[rVV10] CoC4N2H4F2 [Cmmm] (remark: not the ground state): maximum local spin moment = 2.634 μB
[r²SCAN] orthorhombic ZnPtO3 [Cmmm]: V/N = 11 A^3/atom
[LDA (VWN)] trigonal SrMg5P4 [P-3m1]: theoretical Eg (direct) = 1.726 eV
[PET-MAD-S 1.6 (machine-learned potential)] YIn2AlN4 [I4/mmm]: E_f = -0.7 eV atom⁻¹
[MACE-MPA-0 (machine-learned potential)] orthorhombic GeSiO4 [Cmmm]: arithmetic mean of the Voigt and Reuss shear moduli = 166.9 GPa, VRH-averaged elastic modulus E = 408.4 GPa, polycrystalline Poisson's ratio ν (Hill average) = 0.223, polycrystalline P-wave velocity = 9.547 km/s, transverse acoustic velocity vT in polycrystalline form = 5.700 km/s, Debye temperature from elastic constants = 907.3 K
[SevenNet-0 (machine-learned potential)] LiNbO3-type magnesium titanate [R3c]: V/N = 11 A^3/atom; vs experiment: MgTiO3 (R-3): volume = 10.26 Å³/atom (diffraction)
[HSE06] tetragonal Au2AlAsSe4 [I-4]: V/N = 26 A^3/atom
[r²SCAN] Hf4N5 [C2/m]: density ρ = 11.35 g/cm³, mean nearest-neighbour distance = 2.134 Å, b-axis lattice constant = 3.182 Å, unit-cell edge length c = 8.004 Å, β (conventional cell) = 122.2 deg, ⟨dNN⟩ (Hf site, 6-fold coordination) = 2.226 Å
[r²SCAN] monoclinic BeZn3SSe3 [Cm]: V/N = 20 A^3/atom
[r²SCAN+D3(BJ)] rhombohedral In3Se4 [R-3m], P = 4 GPa: unit-cell edge length a = 3.931 Å, unit-cell edge length c = 36.59 Å, density ρ = 6.718 g/cm³, mean nearest-neighbour distance = 2.690 Å, min. In–1NN distance = 2.618 Å, longest In–neighbour distance in the first coordination sphere = 2.785 Å; vs experiment: In3Se4 (layered rhombohedral, R-3m) at ambient pressure: a = 3.964, c = 39.59 Å
[PBEsol] BaSr2Ti3O9 [P4/mmm], +1% biaxial strain in the (100) plane: unit-cell edge length c = 11.88 Å, density ρ = 5.433 g/cm³, mean nearest-neighbour distance = 2.122 Å, min. Ba–1NN distance = 2.779 Å, longest Ba–neighbour distance in the first coordination sphere = 2.848 Å, lattice strain Δd/d0 of the (100) planes = -0.615 %
[PBEsol] tetragonal Cu2GaAlS4 [I-4]: V/N = 18 A^3/atom
[r²SCAN] hexagonal ZrAgSn [P-62m] (remark: doubtful): density of states within about 0.2 eV of the Fermi energy = 0.546 states/eV per atom
[PBEsol] tetragonal lanthanum antimonide [P4/mmm]: elastic stiffness constant C44 = 5.90 GPa, polycrystalline Poisson's ratio ν (Hill average) = 0.356
[PBEsol] orthorhombic InGaAl2Sb4 [P222], under +3.38% shear between [010] and [100]: density of states within about 0.2 eV of the Fermi energy = 0.387 states/eV per atom, strain-induced change in total energy = 2.500 meV/atom, shear stress = 0.904 GPa
[PET-MAD-S 1.6 (machine-learned potential)] cubic Ta3Ag [Pm-3n]: polycrystalline P-wave velocity = 3.984 km/s, transverse acoustic velocity vT in polycrystalline form = 1.819 km/s, Debye temperature from elastic constants = 233.9 K
[optPBE-vdW] orthorhombic PdGeS [Pca2_1], -0.75% equibiaxial strain in (010) (remark: doubtful: the gap is so narrow that the bands may be crossed or inverted): theoretical bandgap = 0.0 eV
[rSCAN] tetragonal Nb2Al [I4/mmm]: density of states within about 0.2 eV of the Fermi energy = 1.021 states/eV per atom, Fermi-surface average of vF = 2.820 10⁵ m/s
[PET-MAD-S 1.6 (machine-learned potential)] rhombohedral W4Mo3 [R-3m], +2.4% equibiaxial strain in (0001): V/N = 16 A^3/atom
[HISS] trigonal Mn2FePt9 [P-3m1]: theoretical bandgap = 0.0 eV
[DD-RSH-CAM] orthorhombic PbZn2O3 [Immm]: theoretical Eg (direct) = 3.250 eV
[sX-LDA] B6As5Sb [Pm]: theoretical bandgap = 1.2 eV
[PET-OMat-S (machine-learned potential)] orthorhombic Cu3BrI2 [Imm2]: V/N = 26 A^3/atom
[r²SCAN] CrMnPt4Al2 [P4/mmm], on the lattice of CrMnRh4Al2: density of states within about 0.2 eV of the Fermi energy = 0.534 states/eV per atom, spin polarisation of the electronic states near the Fermi level = 7.06 %, maximum local spin moment = 3.960 μB, element-resolved orbital moment for the most magnetic element = 0.023 μB